Simulation summary

[SevenNet-l3i5 (machine-learned potential)] CuHfAs2 [R-3m] (remark: doubtful: it relaxed to a cell whose proportions differ from the given one's by over 8%): volume = 18.3 Å³ per atom
[DFT (PBEsol)] hcp Rb [P6_3/mmc]: volume = 86.6 Å³ per atom; vs measured: Rb (Im-3m): volume = 87.10 Å³/atom (5 K, diffraction)
[DFT (LDA)] Cu2HgPbSe2Te2 [Fmm2]: volume = 26.9 Å³ per atom
[r2SCAN+D3(BJ)] YNbO4 [Cmmm]: volume = 13.2 Å³ per atom; vs measured: YNbO4 (C2/c): volume = 12.22 Å³/atom (diffraction)